We ran PET-OMat-S+D3(BJ) (machine-learned potential) on 1T-SnSe2 (space group P-3m1) and found that its cell volume per atom is 25.7 Å³ per atom. Experimentally, it has a volume of 25.64 Å³/atom (diffraction). When BaCaGe2O6 (space group P4/mmm) is calculated with MACE-MPA-0 (machine-learned potential), the cell volume per atom is 11.7 Å³ per atom. We ran PET-OMat-S (machine-learned potential) on Ga9RbCs2 (space group I-4m2, No. 119) and found that its cell volume per atom is 26.8 Å³ per atom. When TiNbO4 (space group Cmmm) is calculated with optB88-vdW, the cell volume per atom is 11.3 Å³ per atom. We ran PBEsol on Sn3Ge5Si4C4 (space group Cm, No. 8) and found that its cell volume per atom is 16.4 Å³ per atom. We ran PET-OMat-S (machine-learned potential) on cristobalite-like GeSe2 (space group I-42d) and found that its cell volume per atom is 30.0 Å³ per atom. We ran MACE-MPA-0 (machine-learned potential) on SnZrGeSiO8 (space group P-1, No. 2) and found that its cell volume per atom is 10.8 Å³ per atom. When GeSiO4 (space group P2_1, No. 4) is calculated with PBEsol, the cell volume per atom is 14.8 Å³ per atom. We ran PBEsol on Al2Ga (space group C2/c, No. 15) and found that its cell volume per atom is 16.7 Å³ per atom. We ran PBEsol on Ni2GeSi (space group Pmn2_1, No. 31) and found that its cell volume per atom is 12.5 Å³ per atom. We ran AM05 on HfTi3O8 (space group C2/m) and found that its cell volume per atom is 10.9 Å³ per atom. When vacancy-ordered double perovskite Cs2SnCl6 (space group Fm-3m) is calculated with PBEsol, the cell volume per atom is 30.8 Å³ per atom. Measurements on it find a volume of 30.78 Å³/atom (diffraction). When K4Ag2SbBi (space group Amm2, No. 38) is calculated with PBE, the cell volume per atom is 36.0 Å³ per atom. We ran PBE on wurtzite indium antimonide (space group P6_3mc, No. 186) and found that its cell volume per atom is 36.5 Å³ per atom. Measurements on InSb (F-43m) find a volume of 33.98 Å³/atom (diffraction). We ran PBE on AlGaIn2As2N2 (space group Pm, No. 6) and found that its cell volume per atom is 19.2 Å³ per atom. We ran PBEsol on SrPb2BaHF7 (space group Amm2) and found that its cell volume per atom is 17.3 Å³ per atom.